Computed values

B1 magnesium sulphide was studied in MACE-MPA-0+D3(BJ) (machine-learned potential), where its volume per atom equals 17.0 A^3/atom. In the lab, it shows a volume of 17.61 Å³/atom (diffraction). ZrCoH3 (space group Cmcm) was studied in PET-OMat-S (machine-learned potential), where its volume per atom equals 7.9 A^3/atom. 3R-MoSe2 (space group R3m) was studied in rVV10, where its volume per atom equals 21.3 A^3/atom. Mg4ZnO5 (space group C2/m) was studied in MACE-MPA-0+D3(BJ) (machine-learned potential), where its volume per atom equals 9.4 A^3/atom.